Calculated properties

In the lab, MoGe2 (Pnma) shows a volume of 15.65 Å³/atom (diffraction). We ran DFT (LDA) on tetragonal molybdenum digermanide and found that its volume is 14.5 Å³ per atom. When BaSrCa4SeTe5 [Cm] (1 + 1 superlattice) is calculated with DFT (r2SCAN), the hole mass (harmonic mean over directions) is 0.390 m_e.